First-principles data

## CoVS2Br2, ultrathin sheet, +1.5% equibiaxial in-plane strain
HSEsol results
remark: doubtful
work function: 5.63 eV

## AgCrSeTe (space group R3m), -1.5% equibiaxial strain in (0001)
r2SCAN results
magnetic moment: 0.75 μB/atom

## CrGeTe3 (space group R-3), on the lattice of CrSiTe3
r2SCANh results
largest spin moment on one atom: 3.376 μB
experiment: unstrained CrGeTe3 (layered van der Waals crystal, ferromagnetic, R-3): ordered moment 3 μB (single crystal, for Cr, 10 K, magnetization)

## Ba3HfNb2O9 (space group P4/mmm)
PW91 results
density of states within about 0.4 eV of the Fermi level: 0.175 states/eV per atom